DFT results

1. CdCoO2 (R-3m), (0001) plane strained biaxially by +1.2%: PBEsol volume 11.0 Å³ per atom
2. B2 NiAl (Pm-3m): PET-OMAD-S (machine-learned potential) volume 11.7 Å³ per atom; vs measured: volume = 11.96 Å³/atom (diffraction)
3. PbGeSi14 (P-42m), (100) plane strained biaxially by -2%: PBEsol volume 20.6 Å³ per atom
4. FeCo2Pt (C2/m): EAM (force field) volume 11.5 Å³ per atom